When ScGa4Al3N8 (Pm) is calculated with r2SCAN meta-GGA, the mean atomic volume is 11.4 A^3/atom.
We ran MACE-MPA-0 (machine-learned potential) on tantalum carbide (P6_3/mmc) (started as wurtzite) and found that its mean atomic volume is 13.1 A^3/atom. Measurements on TaC (Fm-3m) find a volume of 11.04 Å³/atom (diffraction).
When TlSe-type KInS2 (I4/mcm) is calculated with DFT (PBEsol), the mean atomic volume is 24.8 A^3/atom. In the lab, KInS2 (C2/c) shows a volume of 27.91 Å³/atom (diffraction).
We ran PBE+D4 on CdZn3Te4 (P3m1) and found that its mean atomic volume is 29.8 A^3/atom.
We ran DFT (PBEsol) on B2 TiRu (Pm-3m) and found that its mean atomic volume is 14.1 A^3/atom. Experimentally, it has a volume of 14.47 Å³/atom (diffraction).
We ran CHGNet 0.3.0 (machine-learned potential) on tungsten trioxide (P4/nmm) and found that its mean atomic volume is 14.5 A^3/atom. Experimentally, it has a volume of 13.83 Å³/atom (diffraction).
When Ga3AlO6 (R3) is calculated with GFN1-xTB (tight binding), the mean atomic volume is 10.3 A^3/atom.
When wurtzite gallium antimonide (P6_3mc) is calculated with PET-OMAD-S+D3(BJ) (machine-learned potential), the mean atomic volume is 27.4 A^3/atom.
We ran r2SCAN meta-GGA on ZrSiC2 (R3m) (+0.75% uniaxial strain along [0001]) and found that its mean atomic volume is 13.4 A^3/atom.
When Cs2CaV4O12 (P4/mmm) is calculated with r2SCAN meta-GGA, the mean atomic volume is 17.7 A^3/atom.
We ran DFT (PBE) on YAgOSe (R3m) (at 16 GPa) and found that its mean atomic volume is 16.3 A^3/atom.
We ran vdW-DF-cx on PtAsF (P3m1) (at 2 GPa) and found that its mean atomic volume is 16.1 A^3/atom.
When KAgO (I4/mmm) is calculated with PBE+D3(BJ), the mean atomic volume is 22.0 A^3/atom. Experiment gives KAgO (I4/mmm) a volume of 22.40 Å³/atom (diffraction).
We ran DFT (PBE) on InGa2AlO6 (R3) (+0.75% biaxial strain in the (0001) plane) and found that its mean atomic volume is 10.5 A^3/atom.
We ran rigid-ion Morse (force field) on GeZr2O6 (C222) and found that its mean atomic volume is 23.8 A^3/atom.
We ran DFT (PBE) on silver chromium diselenide (R3m) (+1.5% biaxial strain in the (11-20) plane) and found that its mean atomic volume is 21.8 A^3/atom. Experimentally, unstrained AgCrSe2 (R3m) has a volume of 20.74 Å³/atom (300 K, diffraction).
We ran DFT (PBEsol) on AuIn4 (Ccce) (-1% biaxial strain in the (010) plane) and found that its mean atomic volume is 23.8 A^3/atom.
We ran MS2 on SnSiGe2O8 (P-1) and found that its mean atomic volume is 9.7 A^3/atom.
We ran PET-MAD-S 1.6 (machine-learned potential) on K2CdHgCl6 (P4/mmm) (at 4.5 GPa) and found that its mean atomic volume is 25.8 A^3/atom.
We ran DFT-LDA on HgTe (F-43m) and found that its mean atomic volume is 33.3 A^3/atom. In experiments on it, the volume is 33.85 Å³/atom (diffraction).
When SnPb2SiGe4 (Amm2) (-1.5% biaxial strain in the (010) plane) is calculated with r2SCAN meta-GGA, the mean atomic volume is 27.6 A^3/atom.
When α-strontium disilicide is calculated with PET-MAD-S 1.6 (machine-learned potential), the mean atomic volume is 23.2 A^3/atom. In the lab, SrSi2 (P4332) shows a volume of 23.26 Å³/atom (diffraction).
When CsCu2Cl3 (Cmcm) is calculated with DFT (PBEsol), the mean atomic volume is 25.5 A^3/atom. Experiment gives it a volume of 26.35 Å³/atom (diffraction).
When CsCl-type VFe is calculated with DFT (PBEsol), the mean atomic volume is 11.5 A^3/atom. Experiment gives it a volume of 12.32 Å³/atom (diffraction).